First-principles data

## CrTe2I [C2/m]
r2SCAN+rVV10 results
field gradient Vzz (Cr): -1.21 ×10²¹ V/m²
field gradient's asymmetry (Cr): 0.10
quadrupole coupling size (Cr): 4.39 MHz
highest NQR line (Cr): 2.20 MHz
field gradient Vzz (I): -15.6 ×10²¹ V/m²
field gradient's asymmetry (I): 0.12

## C25H24AgN8O3P [P1, #1]
r2SCAN+rVV10 results
field gradient Vzz (Ag): 16.3 ×10²¹ V/m²
field gradient's asymmetry (Ag): 0.70
field gradient Vzz (P): -8.92 ×10²¹ V/m²
field gradient's asymmetry (P): 0.02

## RbSrPu2I8 [P2/m]
r2SCAN+U results
field gradient Vzz (Rb): 1.11 ×10²¹ V/m²
field gradient's asymmetry (Rb): 0.03
quadrupole coupling size (Rb): 3.58 MHz
highest NQR line (Rb): 1.79 MHz
field gradient Vzz (Sr): 3.66 ×10²¹ V/m²
field gradient's asymmetry (Sr): 0.71

## C7H11NNiO8 [P-1, #2]
r2SCAN+U+rVV10 results
field gradient Vzz (N): -7.37 ×10²¹ V/m²
field gradient's asymmetry (N): 0.25
quadrupole coupling size (N): 3.64 MHz
highest NQR line (N): 2.96 MHz

## SrZrO3 [Imma, #74]
DFT (r2SCAN) results
field gradient Vzz (Sr): -4.84 ×10²¹ V/m²
field gradient's asymmetry (Sr): 0.48
quadrupole coupling size (Sr): 35.7 MHz
highest NQR line (Sr): 5.84 MHz
field gradient Vzz (Zr): -1.89 ×10²¹ V/m²
field gradient's asymmetry (Zr): 0.56
observed: SrZrO3 (Pnma): field gradient asymmetry 0.62 (for Sr, by nuclear magnetic resonance), quadrupole coupling 31.2 MHz (for Sr, for ⁸⁷Sr, by nuclear magnetic resonance)

## Ba2Ga2SiO7 [P2_1, #4]
DFT (r2SCAN) results
field gradient Vzz (Si): -2.59 ×10²¹ V/m²
field gradient's asymmetry (Si): 0.10

## Tl4SnS3 [P4/ncc]
r2SCAN+rVV10 results
field gradient Vzz (Tl): -16.7 ×10²¹ V/m²
field gradient's asymmetry (Tl): 0.99
field gradient Vzz (Sn): -24.4 ×10²¹ V/m²
field gradient's asymmetry (Sn): 0.00

## Ba2LuUO6 [I4/m]
r2SCAN+U results
field gradient Vzz (Ba): -8.52 ×10²¹ V/m²
field gradient's asymmetry (Ba): 0.00
quadrupole coupling size (Ba): 48.6 MHz
highest NQR line (Ba): 24.3 MHz
field gradient Vzz (Lu): -0.15 ×10²¹ V/m²
field gradient's asymmetry (Lu): 0.01

## Sr(SCN)2 [C2/c, #15]
DFT (r2SCAN) results
field gradient Vzz (Sr): 5.34 ×10²¹ V/m²
field gradient's asymmetry (Sr): 0.89
quadrupole coupling size (Sr): 39.4 MHz
highest NQR line (Sr): 6.12 MHz
field gradient Vzz (C): -3.64 ×10²¹ V/m²
field gradient's asymmetry (C): 0.18

## Zr2V3Al [R-3m, #166]
DFT (r2SCAN) results
field gradient Vzz (Zr): -5.63 ×10²¹ V/m²
field gradient's asymmetry (Zr): 0.42
quadrupole coupling size (Zr): 23.9 MHz
highest NQR line (Zr): 6.95 MHz
field gradient Vzz (V): 1.30 ×10²¹ V/m²
field gradient's asymmetry (V): 0.24

## MgPd3 [P6_3/mmc, #194]
DFT (r2SCAN) results
field gradient Vzz (Mg): -0.02 ×10²¹ V/m²
field gradient Vzz (Pd): -1.49 ×10²¹ V/m²
field gradient's asymmetry (Pd): 0.03
quadrupole coupling size (Pd): 23.7 MHz
highest NQR line (Pd): 7.11 MHz

## MgZrPd4Zn2 [P4/mmm, #123]
DFT (r2SCAN) results
field gradient Vzz (Mg): 0.22 ×10²¹ V/m²
field gradient's asymmetry (Mg): 0.00
quadrupole coupling size (Mg): 1.08 MHz
highest NQR line (Mg): 0.324 MHz
field gradient Vzz (Zr): 3.43 ×10²¹ V/m²
field gradient's asymmetry (Zr): 0.00

## Y4Bi2SbAs [P2/m, #10]
r2SCAN+rVV10 results
field gradient Vzz (Sb): -1.06 ×10²¹ V/m²
field gradient's asymmetry (Sb): 0.60
quadrupole coupling size (Sb): 13.9 MHz
highest NQR line (Sb): 3.94 MHz
field gradient Vzz (As): -0.83 ×10²¹ V/m²
field gradient's asymmetry (As): 0.89

## CaFeP [P4/nmm]
r2SCAN+rVV10 results
field gradient Vzz (Ca): -0.10 ×10²¹ V/m²
field gradient's asymmetry (Ca): 0.00
quadrupole coupling size (Ca): 0.099 MHz
highest NQR line (Ca): 0.021 MHz
field gradient Vzz (Fe): -0.76 ×10²¹ V/m²
field gradient's asymmetry (Fe): 0.00

## MgPd6Sb [P4/mmm, #123]
DFT (r2SCAN) results
field gradient Vzz (Mg): -0.28 ×10²¹ V/m²
field gradient's asymmetry (Mg): 0.00
quadrupole coupling size (Mg): 1.33 MHz
highest NQR line (Mg): 0.399 MHz
field gradient Vzz (Sb): 0.70 ×10²¹ V/m²
field gradient's asymmetry (Sb): 0.00

## Ag3ZnGa3 [P6_3/m, #176]
DFT (r2SCAN) results
field gradient Vzz (Ga): 3.67 ×10²¹ V/m²
field gradient's asymmetry (Ga): 0.21
quadrupole coupling size (Ga): 15.2 MHz
highest NQR line (Ga): 7.65 MHz

## Na3BiPu2S6 [C2/m, #12]
DFT (r2SCAN) results
field gradient Vzz (Bi): -5.62 ×10²¹ V/m²
field gradient's asymmetry (Bi): 0.06
quadrupole coupling size (Bi): 57.3 MHz
highest NQR line (Bi): 9.55 MHz

## Bi2CuSbS5 [Cmc2_1, #36]
DFT (r2SCAN) results
field gradient Vzz (Cu): -2.39 ×10²¹ V/m²
field gradient's asymmetry (Cu): 0.16
quadrupole coupling size (Cu): 12.7 MHz
highest NQR line (Cu): 6.38 MHz
field gradient Vzz (Sb): -11.9 ×10²¹ V/m²
field gradient's asymmetry (Sb): 0.04

## AgInS2 [R3m, #160]
DFT (r2SCAN) results
field gradient Vzz (Ag): -9.02 ×10²¹ V/m²
field gradient's asymmetry (Ag): 0.00
field gradient Vzz (In): 2.14 ×10²¹ V/m²
field gradient's asymmetry (In): 0.00
quadrupole coupling size (In): 40.0 MHz
highest NQR line (In): 6.67 MHz

## Ti2Mn2C3 [C2/m, #12]
DFT (r2SCAN) results
field gradient Vzz (Ti): 4.74 ×10²¹ V/m²
field gradient's asymmetry (Ti): 0.13
quadrupole coupling size (Ti): 28.3 MHz
highest NQR line (Ti): 6.06 MHz
field gradient Vzz (Mn): -4.19 ×10²¹ V/m²
field gradient's asymmetry (Mn): 0.11

## LiHgSeI [Pmma, #51]
r2SCAN+rVV10 results
field gradient Vzz (Li): -0.072 ×10²¹ V/m²
field gradient's asymmetry (Li): 0.75
quadrupole coupling size (Li): 0.069 MHz
highest NQR line (Li): 0.038 MHz
field gradient Vzz (Se): -32.6 ×10²¹ V/m²
field gradient's asymmetry (Se): 0.31

## TaSbO5 [C2/c]
DFT (r2SCAN) results
field gradient Vzz (Ta): -56.9 ×10²¹ V/m²
field gradient's asymmetry (Ta): 0.48
quadrupole coupling size (Ta): 4359 MHz
highest NQR line (Ta): 911 MHz
field gradient Vzz (Sb): 10.1 ×10²¹ V/m²
field gradient's asymmetry (Sb): 0.83

## Sc5Al2Bi [I4/mcm, #140]
DFT (r2SCAN) results
field gradient Vzz (Al): -1.50 ×10²¹ V/m²
field gradient's asymmetry (Al): 0.56
quadrupole coupling size (Al): 5.33 MHz
highest NQR line (Al): 1.51 MHz
field gradient Vzz (Bi): -21.3 ×10²¹ V/m²
field gradient's asymmetry (Bi): 0.00

## tetragonal NiRh2O4
r2SCAN+U results
field gradient Vzz (O): -0.89 ×10²¹ V/m²
field gradient's asymmetry (O): 0.60
quadrupole coupling size (O): 0.550 MHz
highest NQR line (O): 0.155 MHz